First-principles data

Calculations on TaNb₂Mo₁₃ (P4/mmm, #123) with r2SCAN yield an incompressibility of 257 GPa.
Calculations on SrAg₂Al₂ (I4/mmm, #139) with PBEsol yield an incompressibility of 65 GPa.
With PET-OMat-S (machine-learned potential), we obtain for chromium tetraboride (CrB₄) (Immm, #71) an incompressibility of 275 GPa. In experiments on CrB4 (Pnnm), the bulk modulus is 232 GPa.
With PET-OMat-S (machine-learned potential), we obtain for Nb₄VRu (P4/mmm, #123) an incompressibility of 191 GPa.
With PBEsol, we obtain for Hf2Pt2InSb (I-42d) an incompressibility of 150 GPa.
With PET-MAD-S 1.6 (machine-learned potential), we obtain for TiIr₂Ga (I4/mmm, #139) an incompressibility of 219 GPa.
With PET-OMat-S (machine-learned potential), we obtain for Y6Bi3TeSe2 (C2/m) an incompressibility of 59 GPa.
With PET-MAD-S 1.6 (machine-learned potential), we obtain for Ge₄Sn₃Si₃C₆ (Cm, #8) an incompressibility of 129 GPa.
Calculations on InAlGa₄PAs₅ (Cm, #8) with GFN1-xTB (tight binding) yield an incompressibility of 62 GPa.
With PBEsol, we obtain for V₉Cu (Cmmm, #65) an incompressibility of 192 GPa.
Calculations on BaCuSn (C2/m) with LDA yield an incompressibility of 38 GPa.
With PBEsol, we obtain for PbAl₂ZrO₆ (P3̄m1, #164) an incompressibility of 162 GPa.
With PBEsol, we obtain for Au₃Ag₂Sn₂ (C2/m, #12) an incompressibility of 93 GPa.
Calculations on Sr4Mg3 (I4/mmm) with SevenNet-0 (machine-learned potential) yield an incompressibility of 15 GPa.
Calculations on NaAl₂TaO₆ (R3̄, #148) with PBEsol yield an incompressibility of 146 GPa.
With PET-MAD-S 1.6 (machine-learned potential), we obtain for MoPt₂Ge₃ (Pmc2₁, #26) an incompressibility of 156 GPa.
With MACE-MPA-0 (machine-learned potential), we obtain for Hf2ZrTiO2 (C2/m) an incompressibility of 174 GPa.
Calculations on CsGaCl₃ (P1̄, #2) with PBEsol yield an incompressibility of 8 GPa.
With PBEsol, we obtain for Ti₃CN₂ (Cmcm, #63) an incompressibility of 291 GPa.
With PET-OMAD-S (machine-learned potential), we obtain for SrScCuTe3 (P21/m) an incompressibility of 40 GPa.
Calculations on MgZn₂V₂O₈ (C2/m, #12) with r2SCAN yield an incompressibility of 133 GPa.
Calculations on W6Mo (C2/m) with EAM (force field) yield an incompressibility of 303 GPa.
With EAM (force field), we obtain for CuNiAl₁₂ (R3̄, #148) an incompressibility of 91 GPa.
With PBEsol, we obtain for Sr₃STeSe (P2/m, #10) an incompressibility of 44 GPa.
With MACE-MPA-0 (machine-learned potential), we obtain for Ca₂Ni₂Ga₃ (C2/m, #12) an incompressibility of 57 GPa.
With PBEsol, we obtain for Ir₄Ni (R3̄m, #166) an incompressibility of 353 GPa.
With PBEsol, we obtain for SrVZnF₆ (P312, #149) an incompressibility of 72 GPa.
With PBEsol, we obtain for ScZrRuIn (P4mm, #99) an incompressibility of 116 GPa.
With rVV10, we obtain for SnPb₆GeSe₈ (Cm, #8) an incompressibility of 27 GPa.
With r2SCAN, we obtain for RbSeS2 (P1) (remark: doubtful: it relaxed to a cell whose proportions differ from the given one's by over 8%) an incompressibility of 8 GPa.
Calculations on MgPdGa (I4mm, #107) with MACE-MPA-0 (machine-learned potential) yield an incompressibility of 75 GPa.
Calculations on Sr₈AsP₅ (I4̄, #82) with PET-MAD-S 1.6 (machine-learned potential) yield an incompressibility of 44 GPa.